bcc Fe (Im-3m) by r2SCAN -> total magnetic moment per atom 2.63 μ_B/atom; vs measured: saturation moment per atom 2.22 μB (magnetization)